PbNaF₃ (R3c) by r2SCAN → bulk modulus 34 GPa
CsTe₄ (P2₁/c) by r²SCAN+rVV10 → theoretical band gap 0.62 eV
beta-indium(II) selenide (P6₃/mmc) by r²SCAN+rVV10 → magnetic moment 0.00 μB per atom
dimorphite (tetraarsenic trisulfide), (0 1 0) surface plane by r²SCAN+D4 → surface energy 0.13 J/m²
Na3N (Pm-3m) by r2SCAN → formation energy 0.20 eV per atom
AlCoFe₄ (P3m1), double counting: fixed, bands: pbesol, kelvin: 600 by PBEsol+DMFT at 600 K with a fixed double counting, paramagnetic → paramagnet's gap by DMFT 0.0 eV, paramagnet's largest lasting local moment along one axis by DMFT 2.40 μB, largest instantaneous local moment along one axis by DMFT 2.65 μB
Ir₂CoCr (Pmm2) by r2SCAN → volume 13.0 Å³ per atom
Sr₂O₂F₂ (C2/m) by DD-r²SCANH with spin-orbit coupling → excess of the least direct gap over the band gap by DD-r2SCANH 0.37 eV
Sr4Ni3C5 (C2/m), (201) surface, no spin by r2SCAN → work function 2.97 eV
MgAu7Al2 (I4/mmm), (105) surface by r2SCAN → work function 4.50 eV
Na₂KBO₃ (Pmmn) by diffusion Monte Carlo on cohesion (with LDA's fixed nodes, against r²SCAN) → correction by diffusion Monte Carlo to the cohesive energy 0.00 eV per atom
wurtzite CdTe (P63mc) by HSE06+D3 → volume 33.5 Å³ per atom; vs measured: CdTe (F-43m): volume 34.01 Å³/atom (diffraction)
PrCrO4 (I41/amd) by r2SCAN → density 4.86 g/cm³, energy above competing phases -8 meV/atom
HfN (P63/mmc) by r2SCAN → magnetic moment 0.00 μB per atom
double perovskite OsNiCa₂O₆ by r2SCAN → magnetic moment 0.00 μB per atom; vs measured: saturation moment per atom 0.048 μB (powder, 5 K, SQUID hysteresis loop to 5 T)
Ti3Sn7O20 (Cmmm) by r2SCAN → density 6.18 g/cm³, energy above competing phases 30 meV/atom, cohesive energy 5.40 eV/atom
AlFe₅Si₄ (P2₁2₁2₁), (0 1 1) surface plane by r2SCAN → surface energy 2.04 J/m²
ZrHf₂O (Cc), (0 2 1) surface plane by r2SCAN → surface energy 1.93 J/m²
alacránite (As₈S₉), (2 0 1̄) surface plane by r²SCAN+rVV10 → surface energy 0.20 J/m²
GeMoO4 (I41md) by r²SCAN0 → formation energy -1.93 eV per atom
Ga₂Cu₂Te₃S (C2) by DD-RSH-CAM with spin-orbit coupling → theoretical excess of the least direct gap over the band gap by DD-RSH-CAM 0.00 eV
yttrium disulfide (P2₁/c), (1 0 2) surface plane by r2SCAN → surface energy 0.65 J/m²
K2PbF4 (Pbam) by r2SCAN → density 4.46 g/cm³, energy above competing phases 14 meV/atom, cohesive energy 3.91 eV/atom
SrBiO2Cl (Cmcm) by r2SCAN → magnetic moment 0.00 μB per atom